Simulation summary

When HfMo3CN3 (P4mm) is calculated with MS1, the density of states within about 0.2 eV of the Fermi energy is 0.469 states/eV per atom.
When ZnHg3PbS5 (R3m) is calculated with r2SCAN, the electron effective mass m* is 0.10 m0.
We ran LAK on Rb2InScS4 (P-3m1) and found that its ΔHf is -1.61 eV atom⁻¹.
When TiGeO4 (Cmmm) (ε_[001] = -0.75%, uniaxial) is calculated with rMS-RPBEl, the E_strained − E_unstrained is 0.891 meV/atom and the longitudinal stress in uniaxial tension (+) or compression (−) is -3.026 GPa.
When InNaSe2 (P-3m1) (-3% biaxial (0001) strain at constant perpendicular cell length) is calculated with LDA, the E_strained − E_unstrained is 19.04 meV/atom and the direction-averaged in-plane stress σip (positive for tension) is -4.524 GPa.
When ordered Mg0.75Zn0.25O (P4/mmm) (ε_[100] = -3%, uniaxial) is calculated with HSE06, the calculated E_gap is 4.48 eV.
We ran SCAN on ZrLiNO (Pmmn) (remark: doubtful: it includes the strain energy of another functional's geometry) and found that its ΔHf is -2.38 eV atom⁻¹.
In the lab, SnCa2O4 (Pbam) shows a volume of 13.02 Å³/atom (diffraction). We ran rigid-ion Morse (force field) on SnCa2O4 (Pnma) and found that its average volume per atom is 15.4 A^3/atom.
We ran r2SCAN0 on Hg2Cd2SSeTe2 (Amm2) and found that its calculated E_gap is 1.43 eV.
We ran HSE06 on Al3CuNi2 (P-3m1) and found that its B0 is 155 GPa.
When Au5Sr (F-43m) is calculated with r2SCAN+SOC (remark: doubtful), the density of states within about 0.2 eV of the Fermi energy is 0.355 states/eV per atom.
When Zr2O (P-3m1) is calculated with HSE12s, the calculated E_gap is 0.00 eV.
We ran HSE06 on KSe8 (I4/mmm) and found that its average volume per atom is 36.7 A^3/atom.
When CdK2SiS4 (C2) is calculated with PET-OMAD-S+D3(BJ) (machine-learned potential), the Voigt–Reuss–Hill shear modulus is 11.64 GPa, the Hill Young's modulus EH is 30.99 GPa, the Poisson's ratio (Voigt–Reuss–Hill average) is 0.331, the longitudinal sound velocity vl (polycrystalline) is 3.924 km/s, the isotropic aggregate VS is 1.972 km/s and the θD from the mean sound velocity is 228.1 K.
When Cs2SeCl4Br2 (I4/mmm) is calculated with LDA (remark: doubtful: it includes the strain energy of another functional's geometry), the ΔHf is -1.35 eV atom⁻¹.
When Mo2HfO (Cmmm) is calculated with r2SCAN, the minimum optical phonon frequency ω_min at the Γ point (imaginary modes negative) is -110.8 cm-1.